Q: What does r2SCAN+rVV10 give for the etch step (*Si)SiF3 + *Si-F → *Si + *Si + SiF4(g) (SiF4 leaving, with a neighbour's F; once the site has reacted with 2 F2) on Si(111), with one F on each top Si atom (1.15 nm² cell) (remark: an adsorbed atom starts beneath the surface)?
A: The ZPE correction to the activation energy is -0.04 eV and the ZPE correction to the reaction energy toward the non-interacting products is -0.05 eV.

Task: estimate the LAK on r2SCAN geometries result for an In atom (bonded to 6 O; 3.02 Å from the defect) at interstitial H (charge -1; as a hydroxyl; nearest metals Zn at 2.6 Å, In at 2.7 Å, In at 2.8 Å, Zn at 2.9 Å and Zn at 2.9 Å) in amorphous In-Zn oxide (In:Zn = 1:3) (remark: such values missed their lab check, which had only other elements; a learned potential made the glass; it may ionize in a larger cell; metals trap two of the electrons, and in HSE06 such forms are almost never as stable as charge +1).
Answer: ¹¹⁵In NMR quadrupolar coupling parameter C_Q 267 MHz

Task: estimate the HSE06 + one-dimensional multiphonon theory result for a Zn atom occupying a Si lattice site ($\mathrm{Zn_{Si}}$) in beta-Si$_{3}$N$_{4}$ (#176) (total magnetic moment 2 μB for q = 0 and 1 μB for q = -1) (remark: from an extrapolated curve; near or past the s-wave limit, so it only shows fast capture; such values missed their lab check badly, and real capture can be far faster).
Answer: direct MPE hole capture cross section at 300 K (initial charge -1) 2.7e-12 cm², direct MPE hole capture cross section at 150 K (initial charge -1) 5.4e-12 cm², direct MPE hole capture cross section at 450 K (initial charge -1) 1.7e-12 cm², C$_{p}$ (300 K, direct multiphonon capture, defect charge q = -1 before capture) 3.1e-05 cm³/s and local Arrhenius activation energy of the cross-section for capturing a hole at charge -1, near 300 K -0.03 eV

Task: estimate the r2SCAN ΔSCF result for the O atom (of those within 4 Å) whose 1s level changes most at an O vacancy holding one H (charge +1) in amorphous In-Ga-Zn oxide (In:Ga:Zn = 4:2:3) (remark: not checked against measurements; a learned potential made the glass; without the cell's charged background, about 0.2 eV higher per unit of positive charge; some sites include a lasting rearrangement of the glass).
Answer: ΔE$_{B}$(O 1s) relative to the O average in the defect-free film (mean of 18 sites) 0.19 eV, O 1s BE shift vs. the defect-free film's O mean (lowest of 18 sites) -0.36 eV and O 1s core-level binding energy shift relative to the O average in the defect-free film (maximum over 18 sites) 0.74 eV

Q: What does DFT (r2SCAN) give for diffusion of the Al vacancy along the Σ7 (321)[-111] symmetric tilt grain boundary in CsCl-type NiAl (remark: not checked against measurements)?
A: The migration activation energy E$_{a}$,m parallel to [-111] is 1.45 eV, the migration activation energy E$_{a}$,m parallel to [1-45] is 1.45 eV, the minimum migration barrier over directions, relative to the bulk value is -0.54 eV and the migration barrier in the easiest direction minus the bulk's, plus the segregation energy is -1.05 eV.

Task: estimate the r2SCAN with semicore states result for an O atom (bonded to 2 In and 2 Ga at 1.89 to 2.24 Å) in amorphous In-Ga oxide (In:Ga = 1:2) (defect-free, quenched sample 1) (remark: such values missed their lab check; a learned potential made the glass).
Answer: ¹⁷O quadrupolar coupling constant C_Q 3.11 MHz

Task: estimate the harmonic transition-state theory on optB88-vdW//rev-vdW-DF2 result for the bond scission of adsorbed CH$_{3}$C(C)CH$_{2}$ that gives CH$_{3}$CC* and CH$_{2}$* on the Al-terminated (110) surface of Al$_{3}$Ta (remark: the same calculation in rev-vdW-DF2 missed its lab check on barriers).
Answer: decadic logarithm of the forward rate coefficient in s⁻¹ at 200 °C 1.3, decadic logarithm of the forward rate coefficient in s⁻¹ at 300 °C 3.5, decadic logarithm of the forward rate coefficient in s⁻¹ at 400 °C 5.0 and log10 of the reverse rate constant in s⁻¹ at 300 °C, per site at unit coverages 6.2

Q: What does RPBE//r2SCAN+rVV10 give for the reaction HCl(g) → Cl(surface) + 1/2 H2(g) on Cl/Pd(110) with 1.2 Cl atoms nm⁻² adsorbed on the originally clean surface (A = 0.86 nm² per surface cell) (remark: r2SCAN+rVV10 missed its lab check; its electronic state is in doubt; r2SCAN+rVV10's magnetism here may be an artefact)?
A: The integral reaction energy at this coverage, averaged from zero coverage is -0.63 eV.

Q: What does DFT-PBEsol give for hexagonal intermetallic SrAu$_{5}$ (#191)?
A: The lattice parameter a is 5.6053 Å and the c is 4.5656 Å.
When it is measured, a = 5.627, c = 4.616 Å (diffraction).

Task: estimate the rev-vdW-DF2 result for cyclo[C(CC)CCCCHCH](ads) → CCHCHC(CC)CC(ads) on Ru(10-11) (remark: not checked against measurements).
Answer: energy change of the surface reaction, each species adsorbed on its own -0.80 eV

Q: What does r2SCAN+rVV10 give for PH$_{3}$ on clean Si$_{0.5}$Ge$_{0.5}$(100)-p(2×2) with buckled dimers (molecularly adsorbed at 0.82 per nm²) (remark: this method missed its lab check; one random arrangement of the alloy)?
A: The E$_{slab}$+ads − E$_{slab}$ − E$_{ads}$,free is -1.27 eV.

Q: What does scalar-relativistic Hartree-Fock give for a free pair of neutral hydrogen and krypton atoms (energies in the center-of-mass system, classical scattering by the repulsive branch of the lowest state identified) (remark: not checked against measurements)?
A: The σ$_{m}$ at 100 eV is 1.02 Å², the σ$_{m}$ at 300 eV is 0.434 Å², the σ$_{m}$ at 1000 eV is 0.146 Å² and the σ$_{m}$ at 3000 eV is 0.0465 Å².

Q: What does optB88-vdW//r2SCAN+rVV10 give for a full inhibitor layer of imidazole (bound by imidazole → C3H3N2* + ½ H2) on TiN (100), bare (supercell area 1.78 nm², surface density 3.9 molecules per nm²) (remark: r2SCAN+rVV10 missed its lab check on layers' densities and losses)?
A: The mean ΔE$_{r}$ per molecule is -1.08 eV and the re-adsorption reaction energy of the least strongly bound molecule is -1.28 eV.

Q: What does r2SCAN on r2SCAN+rVV10 geometries give for an N atom (in C8H26N4Sn; bonded to H, 2 C and Sn; donating an H bond to O) of reacted Sn(NMe2)4 (turned into C8H26N4Sn (with H2 from the slab, on O)) on (0001) face of low quartz (α-SiO$_{2}$), terminated by geminal silanols at 9.7 per nm² (0.70 nm⁻² coverage) (remark: other products may be lower)?
A: The net Bader charge of the nitrogen atom in the ground state is -1.25 e, the q$_{Bader}$(N) with the core hole (hole charge included) is -1.21 e and the ΔN$_{Bader}$ of the adsorbate (core-hole state minus ground state, overestimates charge transfer) is 0.14.

Task: estimate the HSE06+D3(BJ) result for a two-Hf-backed O dangling-bond trap near the amorphous HfO$_{2}$/single-layer WS$_{2}$ interface (1.2 Å into the a-HfO$_{2}$ from interface 1) (remark: one site in one model; this method missed its lab check).
Answer: isotropic hyperfine coupling constant A$_{iso}$ of the 17O nucleus with the most spin density, charge state 0 -42.8 MHz

Task: estimate the hybrid DFT (HSE06) result for an O vacancy (charge +1; the missing O was bonded to 3 Ga; nearest metals Ga at 1.8 Å, Ga at 2.0 Å, Ga at 2.5 Å, In at 3.4 Å and Ga at 3.9 Å) in amorphous oxide of In and Ga in the atomic ratio 1:1 (remark: not checked against measurements; a learned potential made the glass; it may ionize in a larger cell).
Answer: relative energy referenced to the average of the two adjacent charge states (if positive, not stable at any Fermi level) 1.29 eV